Calculated properties

Cd2SeTe (space group R3m) by r2SCAN -> volume 32.0 Å³ per atom
Rh2CuSi (space group P4/mmm) by vdW-DF3-opt1 -> volume 12.6 Å³ per atom
BiMoN3 (space group Cmcm), -3% biaxial strain in the (001) plane by PET-OMat-S (machine-learned potential) -> volume 14.1 Å³ per atom
orthorhombic ordered Sc0.75In0.25N (space group Pmmn) by PBEsol -> volume 11.5 Å³ per atom
cubic Fe3Ge (space group Pm-3m), -3% strain applied along the [111] axis by BEEF-vdW -> volume 12.0 Å³ per atom; vs observed: unstrained Fe3Ge (P63/mmc): volume = 12.21 Å³/atom (diffraction)
tetragonal ZrTa2W (space group P4/mmm) by r2SCAN -> volume 18.6 Å³ per atom
orthorhombic WRu2Ir (space group Ama2) by HSE06 -> volume 13.9 Å³ per atom
zincblende magnesium selenide, at a pressure of 1.5 GPa by LDA -> volume 24.6 Å³ per atom
monoclinic Al2Se2S (space group Cm) by r2SCAN+D3(BJ) -> volume 21.7 Å³ per atom
AlB2-type hafnium diboride, -1% strain applied along the [1-100] axis by SOGGA -> volume 9.6 Å³ per atom; vs observed: unstrained HfB2 (P6/mmm): volume = 9.90 Å³/atom (diffraction)
tetragonal K2NaNbO4 (space group I-4) by MACE-MPA-0 (machine-learned potential) -> volume 20.1 Å³ per atom
cubic VRu2Zn (space group Fm-3m), at a pressure of 10 GPa by r2SCAN-L -> volume 13.0 Å³ per atom
cubic ordered VW0.5Mo0.5 (space group Fm-3m), at a pressure of 3 GPa by r2SCAN -> volume 14.2 Å³ per atom
monoclinic Zn2Sn2Bi3As (space group C2) by PET-OMAD-S (machine-learned potential) -> volume 31.4 Å³ per atom
CdSb2PbO6 (space group R3) by PBEsol -> volume 15.7 Å³ per atom
rhombohedral ordered GaP0.25As0.5Sb0.25 (space group R3m) by LDA -> volume 22.8 Å³ per atom
ScPO4 (space group P21/c) by r2SCAN+D3(BJ) -> volume 9.1 Å³ per atom; vs observed: ScPO4 (I41/amd): volume = 10.43 Å³/atom (diffraction)
elpasolite Cs2KScCl6 (space group Fm-3m) by LDA -> volume 29.3 Å³ per atom
tetragonal ZnIn2Se4 (zinc indium selenide) (space group P-42m), under biaxial strain of -1% in the (001) plane by HSE06 -> volume 27.4 Å³ per atom; vs observed: unstrained ZnIn2Se4 (I-4): volume = 26.60 Å³/atom (diffraction)
tetragonal MoPt3Al2 (space group P4/mmm) by HSE12s -> volume 14.4 Å³ per atom
cubic Hf3NbCN3 (space group Pm-3m) by SOGGA -> volume 11.3 Å³ per atom
triclinic ordered HfS2Br1.5Cl0.5 (space group P1) by HSE06+D3 -> volume 26.0 Å³ per atom
monoclinic ordered Hf0.25Ti0.75S0.75Se1.25 (space group Pm) by rVV10 -> volume 22.3 Å³ per atom
γ-CuTi-type TiAg by r2SCAN -> volume 17.1 Å³ per atom; vs observed: TiAg (P4/mmm): volume = 17.17 Å³/atom (diffraction)
stannite Ag2CoSnS4, under biaxial strain of -0.8% in the (100) plane by HSE06 -> volume 22.9 Å³ per atom
tetragonal OsO4 (osmium(VIII) oxide) (space group I-42m) by SCAN+rVV10 -> volume 14.9 Å³ per atom; vs observed: OsO4 (C2): volume = 16.43 Å³/atom (diffraction)
orthorhombic Al2Cu (space group Pmmm) by PBEsol -> volume 14.3 Å³ per atom; vs observed: Al2Cu (I4/mcm): volume = 14.96 Å³/atom (diffraction)
cubic Pd2Al3Sn (space group Pn-3m) by PBEsol -> volume 18.2 Å³ per atom
Sr2SiO4 (space group Fddd) by PBEsol -> volume 14.9 Å³ per atom
tetragonal Ti3V3C5N (space group P4/mmm) by PBEsol -> volume 9.2 Å³ per atom
cubic Hf4P (space group Pm-3m) by LDA -> volume 21.5 Å³ per atom
tetragonal Ag2Au (space group I4/mmm) by r2SCAN -> volume 17.3 Å³ per atom